[DD-r2SCANH] Y₄PbCaO₈ (F4̄3m): calculated min. direct gap = 5.070 eV
[MN15] post-perovskite MgGeO₃: calculated min. direct gap = 7.133 eV [expt.: MgGeO3 (Pbca): optical gap 5.68 eV (polycrystal, 295 K, diffuse reflectance)]
[GGA-PBEsol] CdAg₂GeS₃Se (Cm): calculated min. direct gap = 0.248 eV
[MS-B86bl] SnMgP₂O₈ (C2/m), (010) biaxial strain, ε∥ = +1%, ε⊥ = 0: calculated min. direct gap = 3.551 eV
[r2SCAN meta-GGA] Cr₂Ag₂O₇ (C2/m): calculated min. direct gap = 1.034 eV
[evGW0@r2SCAN] SnIn₂F₄ (I4/mmm), lattice fixed to that of In₂PbF₄: calculated min. direct gap = 3.546 eV, median photon energy of the optical transitions = 5.542 eV
[HLE16] Ca2TiO4 (I4/mmm): calculated min. direct gap = 2.158 eV
[rSCAN] Al₃GaSc₃N₇ (R3m), +1% [11̄00] uniaxial strain: calculated min. direct gap = 2.287 eV